Computed values

crystal & space group & system & lab value & theory & remark & work function [eV] \\
\hline
Nb1 Se2 & P6$_{3}$/mmc, No. 194 & two-dimensional structure, 4 layers thick & Nb1 Se2 (P63/mmc): work function = 5.9 eV & DFT-LDA & - & 5.9 \\
Ba2 Pt3 Sb3 Sr1 & R32, No. 155 & (10$\bar{1}$0)-oriented surface, 6.8 Å thick & - & r²SCAN & - & 3.1 \\
β-LiAl & Fd$\bar{3}$m, No. 227 & (1 1 0)-oriented surface, 6.7 Å thick & - & r2SCAN+D3(BJ) & - & 4.1 \\
S1 Zr1 & P4/nmm, No. 129 & (0 0 1)-oriented surface, 10.7 Å thick & - & GGA-PBEsol & - & 3.4 \\
Ag2CuSn & P21/m & (010) surface, 9.1 Å film & - & GGA-PBEsol & - & 4.6 \\
C1 Ge3 Si4 & Cm, No. 8 & (0 1 0)-oriented surface, 9.2 Å thick & - & GGA-PBEsol & - & 4.9 \\
TiNbC2 & R-3m & (10-10) surface, 3.6 Å film & - & DFT-LDA & - & 3.7 \\
hcp Ag & P63/mmc & (10-10) surface, 9.9 Å film & Ag (phase not stated): work function = 4.3 eV (average of many determinations) & GGA-PBEsol & - & 4.5 \\
TaW3 & Fm-3m & (110) surface, 9.0 Å film & - & GGA-PBEsol & - & 4.8 \\
Heusler LiPd2Ge & Fm-3m & (110) surface, 8.5 Å film & - & GGA-PBEsol & - & 4.3 \\
millerite (NiS) & R3m, No. 160 & (11$\bar{2}$0)-oriented surface, 18.8 Å thick & - & GGA-PBE & - & 5.1 \\
Mo1 Re1 S4 & Cm, No. 8 & two-dimensional structure, 2 layers thick & - & PBE+D3(BJ) & - & 4.4 \\
hexagonal NiSe & P6$_{3}$/mmc, No. 194 & (10$\bar{1}$0)-oriented surface, 12.7 Å thick & - & GGA-PBEsol & - & 5.1 \\
sudburyite (PdSb) & P6$_{3}$/mmc, No. 194 & (10$\bar{1}$0)-oriented surface, 3.5 Å thick & - & DFT-LDA & - & 5.2 \\
As1 Br1 Cu2 & P3m1, No. 156 & (11$\bar{2}$0)-oriented surface, 3.5 Å thick & - & RPBE & doubtful & 4.2 \\
fcc Pt & - & (0 0 1)-oriented surface, 6.0 Å thick & Pt (Fm-3m): work function = 5.32 eV (Richardson plot, thermionic emission) & DFT-LDA & - & 6.1 \\
Al1 Co1 & R$\bar{3}$m, No. 166 & (10$\bar{1}$0)-oriented surface, 6.2 Å thick & - & revPBE & - & 4.0 \\
Ag1 Al3 & - & slab cut parallel to the (100) plane, film thickness ~10 Å, {111}-oriented with respect to the parent cubic axes, Sn in place of the outermost Al & - & r²SCAN & - & 4.1 \\
Hf4NiP & P4/mcc & (101) surface, 8.0 Å film & - & GGA-PBEsol & - & 3.7 \\
N2 Ta1 W1 & P3m1, No. 156 & (11$\bar{2}$0)-oriented surface, 4.5 Å thick & - & r²SCAN & - & 3.4 \\
anti-NiAs-type NbN & - & (10$\bar{1}$0)-oriented surface, 10.2 Å thick & NbN (phase not stated): work function = 3.92 eV & rev-vdW-DF2 & - & 4.0 \\
Heusler VMn2Al & Fm-3m & (110) surface, 10.1 Å film & - & r²SCAN & doubtful & 4.5 \\
Pd & Fm-3m & (111) surface, 15.9 Å film & work function = 5.55 eV ((111) face) & r²SCAN & - & 5.2 \\
N1 Ti1 Zr1 & Cmmm, No. 65 & (1 0 0)-oriented surface, 10.4 Å thick & - & GGA-PBEsol & - & 3.6 \\
FeSi-type OsSi & P2$_{1}$3, No. 198 & (0 0 1)-oriented surface, 4.7 Å thick & - & r²SCAN & - & 5.1 \\
O8 Pb1 Sn3 & Cmmm, No. 65 & (1 0 0)-oriented surface, 3.4 Å thick & - & PBE+D3 & doubtful & 5.8 \\
P1 Ti1 & P6$_{3}$/mmc, No. 194 & (11$\bar{2}$0)-oriented surface, 5.2 Å thick & - & GGA-PBEsol & - & 4.4 \\
orthorhombic CrB & - & (0 0 1)-oriented surface, 7.3 Å thick & CrB (Cmcm): work function = 3.03 eV (298 K) & GGA-PBEsol & doubtful & 4.7 \\
Cd3 Pd1 & Pm$\bar{3}$m, No. 221 & (1 1 1)-oriented surface, 7.2 Å thick & - & vdW-DF-cx & - & 4.2 \\
ordered W$_{0.5}$Mo$_{0.5}$Te$_{2}$ & - & Sc atom occupying a Mo lattice site (ScMo) in a sheet, on 1 of 6 sublattice sites & - & GGA-PBE & - & 4.6 \\
HfTaSe4 & - & sheet & - & GGA-PBE & - & 4.9 \\
ordered Zr$_{0.4}$Ti$_{0.6}$N & C2/m, No. 12 & (1 0 0)-oriented surface, 9.0 Å thick & - & GGA-PBE & - & 3.6 \\